At the PET-OMAD-S (machine-learned potential) level, V3Ni (Pm-3n) (-1% uniaxial strain along [111]) shows a volume per atom of 12.1 Å3/atom. According to r2SCAN+rVV10, D022 trinickel aluminide has a volume per atom of 10.9 Å3/atom. At the MACE-MPA-0 (machine-learned potential) level, Ba2Ag4In3Ga (P-4m2) (-1% uniaxial strain along [110]) shows a volume per atom of 27.2 Å3/atom. At the r2SCAN level, Sc2S2Te (I4/mmm, tetragonal) shows a volume per atom of 23.7 Å3/atom. According to MACE-MPA-0 (machine-learned potential), Ti2TaMo5 (P42/mmc, tetragonal) has a volume per atom of 16.1 Å3/atom. At the MACE-MPA-0 (machine-learned potential) level, AuCu3-type YSn3 (Pm-3m) shows a volume per atom of 26.3 Å3/atom. At the PBEsol level, PdB (Cmcm, orthorhombic) shows a volume per atom of 10.1 Å3/atom. According to r2SCAN, NbCu2Al (P4/mmm, tetragonal) has a volume per atom of 13.8 Å3/atom. According to AM05, SbNO (Cc) (remark: doubtful: it relaxed to a cell whose proportions differ from the given one's by over 8%) has a volume per atom of 19.9 Å3/atom. At the HSE06 level, barium aluminum sulfide (I422, tetragonal) shows a volume per atom of 25.7 Å3/atom. At the PET-OMat-S (machine-learned potential) level, NpCuPO (P4/nmm, tetragonal) (+1.6% uniaxial strain parallel to [001]) shows a volume per atom of 14.6 Å3/atom. As measured, unstrained NpCuPO (P4/nmm) has a volume of 14.57 Å³/atom (100 K, diffraction). According to HSE06, Nb6MnMg (Pm-3, cubic) has a volume per atom of 16.9 Å3/atom. At the mBEEF level, TiNiCo2 (P4/mmm, tetragonal) (remark: doubtful) shows a volume per atom of 11.6 Å3/atom. At the PET-MAD-S 1.6 (machine-learned potential) level, TiCuB (P-3m1, trigonal) shows a volume per atom of 11.5 Å3/atom. At the PBEsol level, Fe8Au (Immm, orthorhombic) (FM spin arrangement) shows a volume per atom of 11.9 Å3/atom. According to r2SCAN, BaAl2Hf2O8 (P-3) has a volume per atom of 17.5 Å3/atom.